{"compound": "In₂Ga₂AsBi₃", "space_group": "R3m", "method": "PBE+D3(BJ)", "formation energy per atom [eV atom⁻¹]": 0.04}
{"compound": "pyrochlore Lu₂Zr₂O₇", "method": "r2SCAN+D3(BJ)", "mean atomic volume [Å³ per atom]": 12.7}
{"compound": "MoW2Te6", "system": "sheet", "method": "PBEsol", "lowest optical phonon frequency at Γ (imaginary shown as negative) [1/cm]": 46.93}
{"compound": "willemite-II Si₃N₄", "system": "+1.12% shear strain between [001] and [110]", "method": "PBE", "average nearest-neighbor distance [Å]": 1.754, "d_min(N–first shell) [Å]": 1.752, "d_max from N to its first coordination shell [Å]": 1.760}
{"compound": "MgCd₂Zn₂O₅", "space_group": "R3m", "method": "PBE+D3(BJ)", "remark": "doubtful; without LO-TO splitting", "highest Γ-point phonon frequency [1/cm]": 571}
{"compound": "LiTi₃Se₆", "space_group": "P3̄m1", "system": "-1.2% biaxial strain in the (0001) plane", "method": "SCAN", "theoretical VBM–CBM gap [eV]": 0.00}
{"compound": "anti-rutile Ti₂N", "system": "-0.8% biaxial strain in the (001) plane", "method": "MACE-MPA-0 (machine-learned potential)", "mean atomic volume [Å³ per atom]": 12.2, "experimental value": "unstrained Ti2N (P42/mnm): volume = 12.37 Å³/atom (diffraction)"}
{"compound": "YGaAlN3", "space_group": "P21", "system": "+0.8% uniaxial strain along [010]", "method": "PBE", "cell length a [Å]": 5.841, "length of lattice vector b [Å]": 5.266, "c [Å]": 5.896, "crystallographic density D_x [g/cm^3]": 4.799, "average nearest-neighbor distance [Å]": 1.973, "d_min(N–first shell) [Å]": 1.892}
{"compound": "NbMoS₄", "system": "two-dimensional (2D) nanosheet", "method": "PBEsol", "D(E) averaged from about 0.2 eV below to about 0.2 eV above E_F [states/eV per atom]": 0.484}
{"compound": "high quartz (SiO₂)", "method": "PBE+D3(BJ)", "direction-averaged optical dielectric constant": 2.360, "experimental value": "SiO2 (α-quartz, P3121): electronic permittivity = 2.4"}
{"compound": "Sr₂NbSnO₆", "space_group": "P4/mmm", "method": "MACE-MPA-0 (machine-learned potential)", "elastic stiffness constant C44 [GPa]": 54.71}
{"compound": "CrFe₂Co₂Ni₇", "space_group": "P4̄m2", "method": "vdW-DF-cx", "D(E) averaged from about 0.4 eV below to about 0.4 eV above E_F [states/eV per atom]": 1.058, "spin polarization near the Fermi level [%]": -16.00, "maximum local spin moment [μB]": 2.831}
{"compound": "Sc₂YN₃", "space_group": "P3̄m1", "method": "LDA", "mean atomic volume [Å³ per atom]": 11.9}
{"compound": "BaPbZr2O6", "space_group": "Cmmm", "method": "MACE-MPA-0 (machine-learned potential)", "bulk modulus [GPa]": 148}
{"compound": "W₂MoGe₃Si₃", "space_group": "I4mm", "system": "+1% biaxial strain in the (001) plane", "method": "revTPSS", "energy difference ΔE with respect to the unstrained lattice [meV/atom]": 4.157, "average in-plane stress (σ_xx + σ_yy)/2 (tensile > 0) [GPa]": 4.739}
{"compound": "IrPt", "space_group": "C2/m", "system": "at 8 GPa", "method": "PBE", "d_max from Pt to its first coordination shell [Å]": 2.783, "relative volume variation [%]": -2.515}
{"compound": "GeSnO4", "space_group": "Cmmm", "system": "-3% uniaxial strain along [010]", "method": "LDA", "lowest optical phonon frequency at Γ (imaginary shown as negative) [1/cm]": 112.3}
{"compound": "AgYSTe", "space_group": "R3m", "method": "PBEsol", "theoretical minimum direct band gap [eV]": 1.564}
{"compound": "O3-type NaCrS₂", "method": "PBEsol", "mean atomic volume [Å³ per atom]": 17.4, "experimental value": "volume = 17.77 Å³/atom (300 K, diffraction)"}
{"compound": "Ba2YInSe5", "space_group": "Cmc21", "system": "-0.5% biaxial strain in the (001) plane", "method": "PBEsol", "theoretical minimum direct band gap [eV]": 1.075, "experimental value": "unstrained Ba2YInSe5 (Cmc21): band gap = 2.31 eV (powder, diffuse reflectance)"}
{"compound": "Mg₄Ga₂O₇", "space_group": "P6₃/mmc", "system": "at 8 GPa", "method": "r2SCAN+rVV10", "conduction-band effective mass [m_e]": 0.33}
{"compound": "rock-salt LaSe", "space_group": "Fm3̄m", "system": "at 1.5 GPa", "method": "rev-vdW-DF2", "mean atomic volume [Å³ per atom]": 27.9, "experimental value": "LaSe (Fm-3m) at ambient pressure: volume = 27.60 Å³/atom (diffraction)"}
{"compound": "WMoTe4", "space_group": "Cm", "system": "+1.6% uniaxial strain along [010]", "method": "rev-vdW-DF2", "cell length a [Å]": 14.20, "length of lattice vector b [Å]": 3.598, "c [Å]": 6.114, "crystallographic density D_x [g/cm^3]": 8.484, "average nearest-neighbor distance [Å]": 2.730, "d_min(W–first shell) [Å]": 2.728}
{"compound": "HfGeSi₂O₈", "space_group": "Cmm2", "method": "WC", "theoretical minimum direct band gap [eV]": 2.642}